Computed values

Within DFT (PBEsol), hexagonal WMoGe2 [P-6m2, no. 187] is found to have a bulk modulus of 205 GPa.
AgAlSTe [Cc] was studied in DFT (PBEsol), where its bulk modulus equals 60 GPa.
tetragonal Rh2AgGa2 [P4/mbm, no. 127] was studied in PET-MAD-S 1.6 (machine-learned potential), where its bulk modulus equals 157 GPa.
Within PET-OMAD-S (machine-learned potential), monoclinic AgAuCuSn [P21/m, no. 11] is found to have a bulk modulus of 100 GPa.
Within rev-vdW-DF2, monoclinic InSe [Cm, no. 8] is found to have a bulk modulus of 26 GPa. When InSe (γ, R3m) is measured, the bulk modulus is 24 GPa (single crystal, single-crystal XRD).
monoclinic AgSbS2 [P2/c, no. 13] was studied in DFT (PBEsol), where its bulk modulus equals 51 GPa.
Within PET-OMat-S (machine-learned potential), monoclinic Hf5TiMo2N8 [P2/m, no. 10] is found to have a bulk modulus of 270 GPa.
Within PET-OMat-S (machine-learned potential), monoclinic Co2ZrTi2Ge4 [C2/m, no. 12] is found to have a bulk modulus of 137 GPa.
Within DFT (PBEsol), monoclinic Ca4Zn2N2BiSb [Pm, no. 6] is found to have a bulk modulus of 53 GPa.
Within DFT (PBEsol), HfIr3 [Pm-3m] is found to have a bulk modulus of 311 GPa. In the lab, HfIr3 (Pm-3m) shows a bulk modulus of 279 GPa (powder, high-pressure X-ray diffraction).
Within SevenNet-l3i5 (machine-learned potential), monoclinic HfTi3Ni4Ga2Bi2 [C2, no. 5] is found to have a bulk modulus of 113 GPa.
Within SevenNet-0 (machine-learned potential), tetragonal Sc2Pd2Sn [P4/mbm, no. 127] is found to have a bulk modulus of 104 GPa.
Within PET-OMAD-S (machine-learned potential), tetragonal LaAg2SnGe [I4mm, no. 107] is found to have a bulk modulus of 76 GPa.
CsRbSe [P4/nmm] was studied in SevenNet-0 (machine-learned potential), where its bulk modulus equals 13 GPa.
orthorhombic TaV4Ni [Cmmm, no. 65] was studied in PET-OMat-S (machine-learned potential), where its bulk modulus equals 181 GPa.
Within PET-MAD-S 1.6 (machine-learned potential), cubic Sc6Ge2N [Fm-3m, no. 225] is found to have a bulk modulus of 90 GPa.
cubic Ba4S3O [P-43m, no. 215] was studied in MACE-MPA-0 (machine-learned potential), where its bulk modulus equals 38 GPa.
Within DFT (PBEsol), tetragonal La2Ru2SnSi [P4mm, no. 99] is found to have a bulk modulus of 77 GPa.
orthorhombic Gd2Ni8SiGe [Immm, no. 71] was studied in DFT (PBEsol), where its bulk modulus equals 165 GPa.
monoclinic HfSe2 [C2/m, no. 12] was studied in rVV10, where its bulk modulus equals 35 GPa.
WCr3Al2C2 [P3m1] was studied in DFT (r2SCAN), where its bulk modulus equals 211 GPa.
trigonal CaZn7O8 [P3m1, no. 156] was studied in MACE-MPA-0 (machine-learned potential), where its bulk modulus equals 116 GPa.
triclinic ZnCuMo2O8 [P-1, no. 2] was studied in MACE-MPA-0 (machine-learned potential), where its bulk modulus equals 57 GPa.
Within MACE-MPA-0 (machine-learned potential), tetragonal Y2FeAl4Ga2 [I4/mmm, no. 139] is found to have a bulk modulus of 80 GPa.
trigonal Na4SeS3 [P3m1, no. 156] was studied in SevenNet-0 (machine-learned potential), where its bulk modulus equals 21 GPa.
Nb2GeO6 [Cc] was studied in SevenNet-0 (machine-learned potential), where its bulk modulus equals 85 GPa.
Within PET-MAD-S 1.6 (machine-learned potential), Cu5AuAg2In6Sn2 [Fmm2] is found to have a bulk modulus of 71 GPa.
Within DFT (PBEsol), monoclinic KHgS [C2/m, no. 12] is found to have a bulk modulus of 30 GPa.
Within SevenNet-l3i5 (machine-learned potential), orthorhombic Cu2ZnAlGa [Fmm2, no. 42] is found to have a bulk modulus of 97 GPa.
orthorhombic YNiCu [Pmma, no. 51] was studied in DFT (PBEsol), where its bulk modulus equals 98 GPa.
Within MACE-MPA-0 (machine-learned potential), Ti8CoNi3 [C2/m] is found to have a bulk modulus of 145 GPa.
Within SevenNet-0 (machine-learned potential), monoclinic BaCuSbTe3 [P21/m, no. 11] is found to have a bulk modulus of 30 GPa.